r2SCAN+rVV10 predicts that GaTiAsO6 [P321] has a theoretical band gap E_g of 2.94 eV.
r²SCAN gives Ba3RuP3 [P1] a ΔE_f of -1.13 eV per atom.
r2SCAN+U+rVV10 predicts that hexagonal FeInO3 has a magnetisation with non-collinear order allowed of 0.00 T and a net moment per magnetic atom from an unconstrained noncollinear calculation of 0.00 μ_B.
r2SCAN+U predicts that BaLa2MnO6 [F-43m] has a ΔE_f of -2.96 eV per atom.
r²SCAN predicts that ordered K0.5Li0.5O [P21/m] has a ΔE_f of -1.38 eV per atom.
r²SCAN gives Li2BiIO5 [P212121] a ΔE_f of -1.28 eV per atom.
r²SCAN predicts that NbNiSi [Pnma] has an average volume per atom of 13.4 Å³ per atom.
PBEsol+DMFT at 600 K, paramagnetic predicts that K2NiAlO4 [I-4] (double counting: following, kelvin: 600) has a DMFT band gap in the paramagnetic phase of 4.2 eV, a maximum persistent local magnetic moment along one axis in the paramagnetic state (DMFT) of 2.70 μ_B and a maximum root-mean-square z component of the instantaneous local moment in DMFT of 2.75 μ_B.
r²SCAN gives protoenstatite (magnesium metasilicate) an average volume per atom of 10.8 Å³ per atom. When it is measured, the volume is 10.76 Å³/atom (298 K, diffraction).
r²SCAN predicts that Cs3Li2InSn3(102) [Pnma] (remark: may be polar) has a specific surface energy of 0.23 J/m².
r²SCAN gives Fe3GaAl2 [C2/m] a volumetric mass density of 6.31 g/cm³ and a formation energy with respect to competing phases of -4 meV per atom.
r²SCAN predicts that ScGa3O6 [P2/m] has a net spin moment of 0.00 μ_B/atom.
r²SCAN predicts that CsCl-type GdAl [Pm-3m] has a ΔE_f of -0.40 eV per atom.
HSE predicts that NiN2O2F4 [C2/m] has a theoretical band gap E_g of 2.44 eV.
r²SCAN predicts that V3CoNi2Si3 [P21/c] has a B_0 of 173 GPa.
r²SCAN gives Sr(OH)2 (strontium dihydroxide) [Aea2] a theoretical band gap E_g of 4.46 eV.
r²SCAN gives CaCoCrVSe6 [P-1] (remark: the magnetic order is undecided) a net spin moment of 0.45 μ_B/atom.
r2SCAN+U predicts that MnO [P63/m] has an average volume per atom of 16.0 Å³ per atom. As measured, MnO (Fm-3m) has a volume of 10.97 Å³/atom (diffraction).
r²SCAN predicts that AlNbO3 [C2/m] has an average volume per atom of 10.3 Å³ per atom.
r²SCAN gives Zr2VCrAs2 [Immm] a net spin moment of 0.16 μ_B/atom.
r2SCAN+rVV10 gives Y4FeAs4O [I4mm] a volumetric mass density of 5.66 g/cm³, a formation energy with respect to competing phases of 40 meV per atom, an atomisation energy per atom of 5.59 eV per atom and a density of states at the Fermi level of 0.17 per eV per atom.
r²SCAN predicts that BaScF [P4mm] has a ΔE_f of -2.02 eV per atom.
r²SCAN gives Hg2CdO2 [C2/m] a ΔE_f of -0.66 eV per atom.
the learned potential PET-MAD, at its own relaxed structure and not DFT's gives LaHfAsO6 [P21/m] a V_0 (MLIP-relaxed structure) of 12.56 Å³ per atom, a MLIP formation energy (MLIP-relaxed structures) of -2.887 eV per atom and a machine-learned force field energy above the hull of competing phases at MLFF-optimised geometries of 120 meV per atom.